Simulation summary

At the r2SCAN meta-GGA level, ordered Ba0.25Ca0.75Ge2 (space group R32) shows a crystal density of 4.694 g/cm^3, a mean nearest-neighbour distance of 2.712 Å, a unit cell dimension a of 9.538 Å, a unit-cell edge length c of 11.29 Å and a mean distance d_avg of the 3 nearest atoms from the Ge site of 2.491 Å.

At the Stillinger-Weber (force field) level, ordered Cd0.2Hg0.4Zn0.4Se (space group R3m) shows a volume of 25.7 A^3/atom.

According to r2SCAN+D3(BJ), chalcopyrite CuBSe2 (space group I-42d) (+1.5% biaxial strain in the (001) plane, other dimensions held) (remark: without LO-TO splitting) has a highest Γ-point phonon frequency of 569 cm-1.

At the DFT-LDA level, Ca2SnPtO6 (space group C2/m) shows a volume of 11.3 A^3/atom.

Measurements on Ag3O (P-31m) find a volume of 15.16 Å³/atom (diffraction). At the AM05 level, Ag3O (space group P-31m) shows a volume of 14.8 A^3/atom.

According to DFT (PBEsol), open-framework elemental silicon (Si24) (space group Cmcm) (+1% biaxial strain in the (010) plane) has a lowest q = 0 optical phonon frequency ν_opt (minus sign if imaginary) of 57.51 cm-1.

At the r2SCAN meta-GGA level, B3GaN4 (space group P3m1) shows a ΔEf of -0.79 eV/atom.

At the r2SCAN+rVV10+SOC level, Cu2CdTiS2Se2 (space group C2) shows a ΔEf of -0.79 eV/atom.

According to DFT (PBEsol), Sr2Bi3 (space group Immm) has a lowest q = 0 optical phonon frequency ν_opt (minus sign if imaginary) of 38.18 cm-1.

According to DFT (PBEsol), Pb2Ti3O8 (space group C2/m) (+1% biaxial strain in the (010) plane) has an ε(0) of 66.9.

According to r2SCAN meta-GGA, MgZrIrIn (space group F-43m) (+3% biaxial strain in the (001) plane, other dimensions held) has an elastic strain energy of 27.42 meV atom⁻¹ and a ⟨σ∥⟩ (tension positive) of 7.636 GPa.

At the DD-RSH-CAM level, RhGaS (space group Pmn21) shows a theoretical E_gap of 0.50 eV.